DFT results

Formula, Space group, Case, measured, Method, Remark, Result
WTi3Si4, Pmm2, "-4.5% uniaxial strain along [001], other dimensions held", -, DFT-PBE, -, average nearest-neighbour interatomic distance 2.611 Å; minimum first-shell distance around Ti 2.607 Å; maximum first-shell Ti–neighbour separation r_max 2.992 Å
AuCuSn8, C222, +2% uniaxial strain along [100], -, optB88-vdW, doubtful, DOS near EF (about ±0.2 eV) 0.539 states/eV per atom
B20 manganese monosilicide, P213, biaxially strained by +0.5% in the (001) plane, unstrained MnSi (P213): volume = 11.82 Å³/atom (diffraction), DFT-PBE, -, cell volume per atom 11.7 Å³/atom
InAs (indium(III) arsenide), -, +2.25% shear deformation between [001] and [110], -, PBE+D3(BJ), -, strain energy Es 1.468 meV atom⁻¹; tangential stress 0.750 GPa
NbW6, Fmmm, -0.5% uniaxial strain along [001], -, DFT-PBE, -, cell volume per atom 16.4 Å³/atom
LiErSe2, R-3m, "(0001) biaxial strain, ε∥ = +2.4%, ε⊥ = 0", -, HSEsol, -, total magnetic moment per atom 0.75 μ_B/atom
RuCoPtAg, Pmmm, pressure: 3 GPa, -, DFT-PBEsol, -, cell volume per atom 13.8 Å³/atom
ZrPbSi2O8, Pmmm, at 7.5 GPa, -, DFT-PBE, -, cell volume per atom 10.7 Å³/atom
Li2Mn3O6, P-1, -, -, PBE+U, -, highest spin moment of any atom 3.830 Bohr magnetons
CdZnCl4, -, sheet, -, DFT-HSE06, -, calculated minimum vertical band gap 5.500 eV
HfGe2SiO8, P3, biaxially strained by +2.4% in the (0001) plane, -, CHGNet 0.3.0 (machine-learned potential), -, cell volume per atom 20.1 Å³/atom
Sn2P, I41/amd, biaxially strained by +1.5% in the (001) plane, -, DFT-PBE, -, DOS near EF (about ±0.2 eV) 0.410 states/eV per atom; strain energy Es 3.834 meV atom⁻¹; half-trace of the in-plane stress tensor (compression negative) 1.593 GPa
MgHg3Ge2Se8, C2, "(001) biaxial strain, ε∥ = +1.6%, ε⊥ = 0", -, DFT-HSE06, -, calculated minimum vertical band gap 1.264 eV
CoCl2 (cobalt(II) chloride), P-3m1, using the CoBr2 cell parameters, -, DFT-HSE06, -, total magnetic moment per atom 1.00 μ_B/atom
MoTe2 (molybdenum ditelluride), -, nanosheet, -, DFT-PBE, -, average two-dimensional elastic modulus E2D 78.61 N/m
HfZr3C4, Pm-3m, +2% uniaxial deformation along [111], -, DFT-r2SCAN, -, calculated energy gap 0.00 eV